Simulation summary

At the HSEsol level, LaCuOSe (P4/nmm) (-2.4% biaxial strain parallel to (001)) shows a theoretical minimum direct band gap of 2.685 eV. Experimentally, unstrained LaCuOSe (P4/nmm) has a band gap of 2.8 eV (direct).

According to PBE0@PBE, RbH (Fm-3m) (at the lattice parameters of CsH) has a theoretical minimum direct band gap of 4.581 eV. In the lab, unstrained RbH (Fm-3m) shows a band gap of 4.91 eV (powder, optical transmission).

According to PBE0, Cd$_5$S$_3$Se$_2$ (R3m) (+1% biaxial strain parallel to (0001)) has a theoretical minimum direct band gap of 2.299 eV.

At the HSE06 level, BiScO$_3$ (Pnma) (+3% strain applied along the [100] axis) shows a theoretical minimum direct band gap of 3.933 eV.

According to PBEsol, Pb$_2$TlNbO$_6$ (Amm2) has a theoretical minimum direct band gap of 1.741 eV.

At the HSE06 level, PbTiO$_3$ (I4/mcm) shows a theoretical minimum direct band gap of 2.887 eV.

According to HSE06@PBE, HfGeSiN$_4$ (Cm) (+2.4% biaxial strain parallel to (001)) has a theoretical minimum direct band gap of 2.300 eV.

According to PBE+D4, CsCl (P63/mmc) has a theoretical minimum direct band gap of 4.538 eV. When CsCl (Pm-3m) is measured, the band gap is 8.2 eV.

At the GW (G₀W₀@PBE) level, SnGe$_3$Se$_4$ (Pm) (under uniaxial strain of +1.5% in the [010] direction, other dimensions fixed) shows a theoretical minimum direct band gap of 1.090 eV.

According to HSE06@PBE, HfGeSi$_2$O$_8$ (Pmmm) (+3.6% strain applied along the [100] axis) has a theoretical minimum direct band gap of 3.401 eV.

According to mBJ, Pb2HfTiO6 (Fm-3m) (-1% biaxial strain in the (001) plane) has a theoretical minimum direct band gap of 3.318 eV.

At the PBE+D3(BJ) level, In$_3$GaSe$_3$S (P3m1) (-0.75% biaxial strain parallel to (0001)) shows a theoretical minimum direct band gap of 0.599 eV.